Computed values

## cubic B3LiN6Sr4 (space group Im-3m)
DFT-r2SCAN results
atomic volume: 14.7 Å3/atom
experiment: volume 14.80 Å³/atom (diffraction)

## Fe5Co2 (space group R-3m)
DFT-r2SCAN results
atomic volume: 11.5 Å3/atom

## monoclinic Ga2O7Si2 (space group P21/c)
r²SCANh results
atomic volume: 10.9 Å3/atom

## defect chalcopyrite Ga2MnSe4
r²SCAN+rVV10 results
atomic volume: 24.6 Å3/atom
experiment: volume 24.76 Å³/atom (diffraction)